Simulation summary

compound; space group; method; formation energy [eV per atom]; experimental value
triclinic La5ThNbO12; P1; DFT (r2SCAN); -3.69; -
hexagonal Mg2Ni; P6222; DFT (r2SCAN); -0.12; formation enthalpy -39.57 kJ/mol (calorimetry)
tetragonal Mg2Ir2Ga; I4/mmm; DFT (r2SCAN); -0.45; -
Ga2AlS4; R-3m; r2SCAN+rVV10; -0.94; -